Calculated properties

| Compound | Symmetry | Case | Functional | Average volume per atom [Å^3/atom] | experimental value |
|---|---|---|---|---|---|
| Xe | P63/mmc | at 1.5 GPa | PET-OMat-S+D3(BJ) (machine-learned potential) | 47.4 | - |
| K4ThS4 | C2/m | - | DFT (PBEsol) | 32.3 | - |
| cubic Na3SbSe4 | I-43m | - | DFT (LDA) | 24.3 | volume = 26.38 Å³/atom (diffraction) |
| Hf2Se | P63/mmc | - | optB88-vdW | 21.2 | - |
| Cu2HgSnS4 | I-42m | - | GAM | 23.0 | - |
| In3Al2N4Sb | R3m | at 3 GPa | DFT (r2SCAN) | 16.2 | - |
| Cd2OTe | I-42d | under biaxial strain of -1.5% in the (100) plane | PET-OMAD-S (machine-learned potential) | 23.2 | - |
| NiPdGe2O8 | Imm2 | - | DFT (r2SCAN) | 9.5 | - |
| Sc4PSeS2 | Imma | Imma ordering, 62% unlike pairs | DFT (r2SCAN) | 18.8 | - |
| Ga4AlBN6 | P3m1 | - | PET-OMat-S (machine-learned potential) | 10.6 | - |
| Fe3PtNi4 | C2/m | under biaxial strain of -3% in the (010) plane | DFT (PBEsol) | 11.1 | - |
| Ba2BiInS5 | Cmc21 | - | DFT (PBEsol) | 26.6 | volume = 27.36 Å³/atom (293 K, diffraction) |
| RbPtO6I | P312 | - | DFT (PBEsol) | 16.5 | - |
| Nb8Au | I4/mmm | - | hybrid DFT (HSE06) | 17.8 | - |
| SnBr2I2 | C2/c | at 1 GPa | r2SCAN+D3(BJ) | 37.4 | - |
| Ba2CaO3 | P-3m1 | - | OFR2 | 18.2 | - |
| InAu3O6 | P-1 | - | SCAN+rVV10 | 13.4 | - |
| VCo5Cu2 | I4/mmm | - | SevenNet-0 (machine-learned potential) | 11.3 | - |
| Ni2Si | Pnma | -0.75% biaxial strain in the (100) plane | DFT (PBEsol) | 10.6 | unstrained Ni2Si (Pnma): volume = 10.92 Å³/atom (diffraction) |
| Ir3GaC | Pm-3m | - | SOGGA | 13.2 | - |
| C4H4N2O3 | P-1 | at 6 GPa | HSE06+D3 | 7.5 | C4H4N2O3 (P-1) at ambient pressure: volume = 9.08 Å³/atom (150 K, diffraction) |
| rhombohedral Bi | R-3m | under biaxial strain of +1% in the (10-10) plane | DFT (r2SCAN) | 37.1 | unstrained Bi (R-3m): volume = 35.39 Å³/atom (diffraction) |
| SrCoHgGa2 | P4/mmm | - | revTPSS | 21.0 | - |
| SrMoFeP2 | I-4m2 | - | PET-OMat-S (machine-learned potential) | 18.7 | - |
| YLuH2O2S2 | Pm | under biaxial strain of +2.4% in the (001) plane | SCAN | 15.3 | - |
| Y2AsTe | R-3m | - | PET-OMat-S (machine-learned potential) | 27.0 | - |
| NaBaOH | P4/nmm | - | DFT (PBEsol) | 16.8 | - |
| CsInSnF6 | P312 | - | SevenNet-l3i5 (machine-learned potential) | 24.0 | - |
| Pt2Zn4GaSi | P-6m2 | - | DFT (PBEsol) | 15.2 | - |
| Hf2SiGeO8 | I-4m2 | - | SevenNet-l3i5+D3(BJ) (machine-learned potential) | 11.3 | - |
| LiLuNiSn | F-43m | - | DFT (PBEsol) | 16.2 | - |
| Y5O7 | C2/m | +4.5% uniaxial strain along [010] | DFT (PBEsol) | 13.7 | - |